Calculated properties

According to HSEsol, O1-NiO2 (space group P-3m1) has a theoretical bandgap energy of 2.52 eV.
At the DD-r²SCANH level, Be2SSe (space group I-42d) shows a theoretical bandgap energy of 4.24 eV.
At the r2SCAN level, TiV5Sn2 (space group P-4m2) shows a theoretical bandgap energy of 0.00 eV.
In the lab, HfTiO4 (orthorhombic, Pbcn) shows an optical gap of 3.42 eV (film, annealed, indirect allowed transition, XPS Hf:Ti 0.38:0.62, optical absorption). At the LDA level, HfTiO4 (space group I41/amd) (keeping the HfSiO4 lattice) shows a theoretical bandgap energy of 4.01 eV.
At the HSE06 level, SrPbSn2O6 (space group Imm2) shows a theoretical bandgap energy of 2.68 eV.
At the r²SCAN+SOC level, Y2Se3 (space group C2/c) shows a theoretical bandgap energy of 1.64 eV.
According to PBEsol, Mg2PbSnSe4 (space group P2/m) has a theoretical bandgap energy of 0.43 eV.
According to HSE06, CsLiZnS2 (space group C2/c) has a theoretical bandgap energy of 3.94 eV.
According to MN15, Mg2BeHg3Te6 (space group P3m1) has a theoretical bandgap energy of 1.72 eV.
According to mBJ, HgPb3Se3Te (space group R3m) (at a pressure of 4 GPa) has a theoretical bandgap energy of 0.50 eV.
According to PBEsol, Mg2SSe (space group I-42d) (-3% equibiaxial strain in (001)) has a theoretical bandgap energy of 2.88 eV.
According to HSE06, LiTlSSe (space group I212121) has a theoretical bandgap energy of 1.85 eV.
At the DD-PBE0+SOC level, Ca3SeTe2 (space group Immm) shows a theoretical bandgap energy of 2.37 eV.
At the TM level, LaGdY2Bi2 (space group C2/m) shows a theoretical bandgap energy of 0.00 eV.
At the v2-sregTM level, Fe3GaAl2 (space group P4/mmm) (-2.4% equibiaxial strain in (001)) shows a theoretical bandgap energy of 0.00 eV.
According to CAM-B3LYP+SOC, Ba2SiS4 (space group P21/m) has a theoretical bandgap energy of 7.06 eV.
At the HSE06 level, Ti2AgAl3 (space group P3m1) shows a theoretical bandgap energy of 0.00 eV.
According to vdW-DF-C09, In5As4Sb (space group R3m) (at 1 GPa) has a theoretical bandgap energy of 0.00 eV.
According to vdW-DF3-opt2, WMoSn (space group I4/mmm) (ε_biax = +1% in the (001) plane, all other strains zero) has a theoretical bandgap energy of 0.00 eV.
When Zr (P63/mmc) is measured, the band gap is 0 eV (hexagonal, a metal, no gap). At the HSE12 level, alpha-Zr (space group P63/mmc) shows a theoretical bandgap energy of 0.00 eV.
According to GAM, VWRhPt (space group Pmmm) (shear strain of +3% between the [100] and [001] directions) has a theoretical bandgap energy of 0.00 eV.
At the r²SCAN+rVV10+SOC level, In3P2Sb (space group P3m1) shows a theoretical bandgap energy of 0.00 eV.
Measurements on SrTe (Fm-3m) find a smallest direct gap of 3.6 eV (optical spectroscopy). At the r²SCANh level, CsCl-type SrTe (space group Pm-3m) shows a theoretical bandgap energy of 1.33 eV.
At the HISS level, Sn4PbS2Se3 (space group Imm2) shows a theoretical bandgap energy of 0.23 eV.
At the HSE06 level, BeZnHg4Se4Te2 (space group Cm) (at a pressure of 4 GPa) shows a theoretical bandgap energy of 0.66 eV.
At the HSE12 level, Sr2AgCuS4 (space group C2/m) shows a theoretical bandgap energy of 1.13 eV.
According to HSE06, Ag2AlInO4 (space group C2/m) has a theoretical bandgap energy of 2.22 eV.
In the lab, ZnSnP2 (I-42d) shows a band gap of 1.45 eV (298 K). At the LAK level, ZnSnP2 (space group P-4m2) shows a theoretical bandgap energy of 1.18 eV.
At the PBEsol level, BSi2P (space group I-42d) (at a pressure of 4 GPa) shows a theoretical bandgap energy of 0.16 eV.
According to SCAN, LuTi2InC (space group P4/mmm) (keeping the ScTi2InC lattice) has a theoretical bandgap energy of 0.00 eV.
According to LDA, Ba2Ag (space group I4/mmm) has a theoretical bandgap energy of 0.00 eV.
At the rev-vdW-DF2 level, CsRb3K2As2 (space group P3m1) shows a theoretical bandgap energy of 0.00 eV.